DFT results

## In<sub>2</sub>AlPAs<sub>2</sub> (Pm), +2% [001] uniaxial strain, lateral dimensions fixed
MACE-MPA-0 (machine-learned potential) results
strain energy: 3.748 meV atom⁻¹
uniaxial stress σ (positive in tension): 2.243 GPa

## LaCoSn<sub>6</sub> (P4/mmm), at a pressure of 1.5 GPa
DFT-r2SCAN results
cell volume per atom: 25.7 Å³/atom

## WTiMo2S8 (Imm2)
r²SCAN+rVV10 results
cell volume per atom: 18.3 Å³/atom

## TaZn<sub>7</sub> (Fm-3m), [111] axis strained uniaxially by +1.5%
DFT-PBEsol results
cell volume per atom: 14.6 Å³/atom

## strontium carbide (SrC<sub>2</sub>) (P-1), P-1 configuration 2 prior to optimization
DFT-PBEsol results
E − E(P-1, form 1): -0.010 meV atom⁻¹

## AgGe2P3 (Cc)
optPBE-vdW results
formation energy from the elements: 0.02 eV per atom

## C<sub>4</sub>H<sub>6</sub>S<sub>2</sub> (P2<sub>1</sub>/c)
r²SCAN+D3(BJ)-ATM results
cell volume per atom: 11.6 Å³/atom

## NaCaAs (F-43m)
PBEsol+D3 results
remark: doubtful
hole conductivity effective mass (directional harmonic mean): 2.795 m_0

## arsenic pentachloride (AsCl<sub>5</sub>) (C2/m)
evGW0@r²SCAN results
computed energy gap: 3.43 eV

## Cu<sub>2</sub>CoCl<sub>4</sub> (I-42m)
DFT-r2SCAN results
remark: doubtful
hole conductivity effective mass (directional harmonic mean): 2.438 m_0

## Mn<sub>3</sub>WO<sub>8</sub> (P2)
DFT-PBEsol results
remark: not the ground state
formation energy from the elements: -1.86 eV per atom

## C<sub>10</sub>H<sub>5</sub>ClO<sub>3</sub> (P-1), at a pressure of 2 GPa
r²SCAN+D3(BJ) results
largest Cl–ligand distance in the first coordination shell: 1.731 angstrom
relative change in volume ΔV/V<sub>0</sub>: -10.01 %

## ordered Cd<sub>0.25</sub>Hg<sub>0.25</sub>Zn<sub>0.5</sub>Se (Pm)
DFT-HSE06 results
computed direct gap E<sub>g</sub>,dir: 1.275 eV

## CsLiZrF<sub>6</sub> (P312), biaxial ε<sub>∥</sub> = +1.5%, (0001) plane
DFT-HSE06 results
remark: doubtful
m<sub>e</sub>*: 1.52 m_0

## alpha-molybdenum diboride (P6/mmm)
PET-MAD-S 1.6 (machine-learned potential) results
cell volume per atom: 8.8 Å³/atom
experimental value: volume 8.36 Å³/atom (diffraction)

## ordered MgSb<sub>0.5</sub>As<sub>1.5</sub> (Cmc2<sub>1</sub>), at a pressure of 1.5 GPa
DFT-r2SCAN results
cell volume per atom: 26.8 Å³/atom

## Li<sub>2</sub>AgF<sub>3</sub> (P-3m1)
DFT-PBEsol results
formation energy from the elements: -2.27 eV per atom

## C<sub>42</sub>H<sub>24</sub>N<sub>16</sub>Se<sub>2</sub> (P-1)
rVV10 results
remark: without LO-TO splitting
maximum zone-center phonon frequency (no LO-TO splitting): 3180 cm⁻¹

## Mn<sub>3</sub>Al<sub>5</sub> (Cmmm)
DFT-r2SCAN results
magnetic moment: 0.00 μB/atom

## Ru<sub>7</sub>Al (Fm-3m), under +4.5% shear between [110] and [001]
N12 results
remark: doubtful
DOS within ~0.2 eV of E<sub>F</sub>: 1.184 states/eV per atom
strain energy: 14.92 meV atom⁻¹

## Ta<sub>2</sub>WFe (P4/mmm), non-spin-polarized
BLYP+SOC results
DOS within ~0.4 eV of E<sub>F</sub>: 0.781 states/eV per atom

## PdInCl6 (P-1)
PBEsol+DMFT results
largest long-lived d-shell local moment in the paramagnetic state: 0.615 μ_B
maximum instantaneous local moment of a d shell: 1.129 μ_B

## Sc<sub>2</sub>Y<sub>2</sub>GaN<sub>5</sub> (R-3m), cell parameters taken from Sc<sub>2</sub>In<sub>2</sub>GaN<sub>5</sub>
DFT-HSE06 results
computed direct gap E<sub>g</sub>,dir: 1.988 eV
Voigt–Reuss–Hill shear modulus: 141.7 GPa
Hill-averaged Young's modulus: 359.2 GPa
c<sub>11</sub>: 442.5 GPa
c<sub>12</sub>: 176.2 GPa
c<sub>13</sub>: 152.1 GPa

## CdMnSi (P4/nmm), on the lattice of MgMnSi
DFT-HSE06 results
remark: doubtful
bulk modulus K: 24 GPa